With PET-OMat-S (machine-learned potential), we obtain for tetragonal Al2MnAg in P4/mmm (remark: without LO-TO splitting) a highest Γ-point phonon frequency of 305 1/cm. Calculations on hcp Au in P63/mmc (+1% (11-20) biaxial strain) with SevenNet-l3i5 (machine-learned potential) (remark: without LO-TO splitting) yield a highest Γ-point phonon frequency of 102 1/cm. Calculations on trigonal PtS2 in P-3m1 with GFN1-xTB (tight binding) (remark: without LO-TO splitting) yield a highest Γ-point phonon frequency of 244 1/cm. When PtS2 (P-3m1) is measured, the highest zone-centre phonon is 343 cm⁻¹ (film, Raman). Calculations on cubic Cd4TeS3 in P-43m (uniaxial strain ε = +2.4% along [111]) with r2SCAN (remark: without LO-TO splitting) yield a highest Γ-point phonon frequency of 264 1/cm. With PBE, we obtain for zinc-blende GaSb in F-43m (remark: without LO-TO splitting) a highest Γ-point phonon frequency of 209 1/cm. In the lab, it shows a highest zone-centre phonon of 226 cm⁻¹ (by Raman scattering, on a bulk sample). With PBEsol, we obtain for CdZn3Se4 in P-43m (remark: without LO-TO splitting) a highest Γ-point phonon frequency of 210 1/cm. With PET-OMat-S (machine-learned potential), we obtain for monoclinic PtAs2 in C2/c (remark: without LO-TO splitting) a highest Γ-point phonon frequency of 272 1/cm. Calculations on monoclinic Nb2V2WMo in C2/m with SevenNet-0 (machine-learned potential) (remark: without LO-TO splitting) yield a highest Γ-point phonon frequency of 221 1/cm. With PBEsol, we obtain for a two-dimensional structure of TaSnTe4 (isotropic in-plane strain of +1%) (remark: without LO-TO splitting) a highest Γ-point phonon frequency of 178 1/cm. With PBEsol, we obtain for rhombohedral Zn2GaIn3O8 in R-3m (remark: without LO-TO splitting) a highest Γ-point phonon frequency of 603 1/cm. With r2SCAN, we obtain for WS3 in Pm-3m (+1.2% biaxial strain in the (111) plane) (remark: without LO-TO splitting) a highest Γ-point phonon frequency of 351 1/cm. Calculations on cubic LaAl2 in Fd-3m (in the CaAl2 lattice) with PET-MAD-S 1.6 (machine-learned potential) (remark: without LO-TO splitting) yield a highest Γ-point phonon frequency of 311 1/cm. With PBE+D3(BJ), we obtain for cuprite (Cu2O) (uniaxial strain ε = -1.5% along [001]) (remark: without LO-TO splitting) a highest Γ-point phonon frequency of 648 1/cm. In the lab, unstrained Cu2O (Pn-3m) shows a highest zone-centre phonon of 79 meV, or 637 cm⁻¹ (Γ4- (Γ15-) mode). Calculations on trigonal Ga6PAs2Sb3 in P3m1 with PBEsol (remark: without LO-TO splitting) yield a highest Γ-point phonon frequency of 344 1/cm. Calculations on hexagonal WZrS2Te2 in P-6m2 with r2SCAN+rVV10 (remark: without LO-TO splitting) yield a highest Γ-point phonon frequency of 408 1/cm. Calculations on 4H-SiC in P63mc (at 2 GPa) with PBEsol (remark: without LO-TO splitting) yield a highest Γ-point phonon frequency of 919 1/cm. Measurements on SiC (3C (zinc blende), F-43m) at ambient pressure find a highest zone-centre phonon of 797.5 cm⁻¹ (292 K, FTIR reflectance).